Ti2S3Se, sheet | HSE06 | calculated direct band gap 1.222 eV
ordered Mg0.625Zn0.375Se0.75Te0.25 [P1], ordering with P1 symmetry, 50% of pairs unlike | LDA | calculated direct band gap 1.391 eV
GaInO3 [C2/m] | HSE06@PBE | calculated direct band gap 3.029 eV; vs measured: band gap = 3.3 eV (β-Ga2O3 type, approximate)
ordered Sn0.5Ge0.5Se0.25S0.5Te0.25 [Pm], uniaxial [001] strain of +1.6%, laterally clamped | PBE0@PBE | calculated direct band gap 1.605 eV
HfTi3O8 [Immm], +1% uniaxial strain along [010] | GFN1-xTB (tight binding) | calculated direct band gap 1.487 eV
ordered BiOCl0.75Br0.25 [Amm2], under biaxial strain of +3% in the (001) plane | HSE06@PBE | calculated direct band gap 3.287 eV
ordered Zr0.5Ti0.5O2 [I41/amd], under biaxial strain of +0.5% in the (100) plane | LDA | calculated direct band gap 3.216 eV; vs measured: unstrained Zr0.5Ti0.5O2 (alloy, Pbcn): band gap = 3.65 eV (diffuse reflectance at room temperature)
Si6GeC5 [P31m], under biaxial strain of +1% in the (0001) plane | HSE06@PBE | calculated direct band gap 2.478 eV
manganese(II) telluride [P63/mmc], [0001], [1-100] shear strain component = +2.25% | rSCAN (remark: doubtful: the gap is so narrow that the bands may be crossed or inverted) | calculated direct band gap 0.721 eV; vs measured: unstrained MnTe (NiAs type, P63/mmc): smallest direct gap = 1.3 eV (approximate)
CuAu-I Ga0.5Al0.5As | PBEsol | calculated direct band gap 1.003 eV
ordered Cs0.5Rb0.5SnCl3 [P4/mmm] | PBE | calculated direct band gap 0.628 eV
ordered PbHf0.5Zr0.5O3 [P4mm], under biaxial strain of +2% in the (100) plane, other dimensions fixed | PBE | calculated direct band gap 2.660 eV
tetragonal zinc phosphide, under biaxial strain of +2% in the (100) plane, other dimensions fixed | PBE0@PBE | calculated direct band gap 1.691 eV; vs measured: unstrained Zn3P2 (P42/nmc): band gap = 1.5 eV (300 K, direct)
GaAlAsBi [Pmm2] | PBEsol0 (remark: doubtful: the k-mesh, or the interpolation on it, may be too coarse) | calculated direct band gap 0.590 eV
Rb2SiF6 [Fm-3m], +0.5% uniaxial strain along [111] | HSE06@PBE | calculated direct band gap 9.562 eV
Na2Pb6BiSbO12 [R-3] | PBE+D3 | calculated direct band gap 1.151 eV
GeScSb3S7 [P3m1] | rVV10 | calculated direct band gap 0.681 eV
ordered In0.5Ga0.5S0.25Se0.75 [P3m1], under biaxial strain of -1.5% in the (0001) plane, other dimensions fixed | LDA | calculated direct band gap 0.590 eV
AgScSe2 [I41/amd], +2% uniaxial strain parallel to [110] | AM05 | calculated direct band gap 1.019 eV
scandium aluminate [R3c] | LDA | calculated direct band gap 4.679 eV
gallium(III) nitride [P63/mmc], under 1.5 GPa | HSE06@PBE | calculated direct band gap 2.926 eV; vs measured: GaN (hexagonal, P63mc) at ambient pressure: band gap = 3.44 eV (298 K)
Ca2MgZn3O6 [R3] | HSE06@PBE | calculated direct band gap 3.337 eV
antiperovskite Ca3PbO [Pm-3m], +1% uniaxial strain along [110] | PBEsol0 | calculated direct band gap 0.341 eV
NaBiZrTiO6 [Cm] | PBEsol | calculated direct band gap 3.149 eV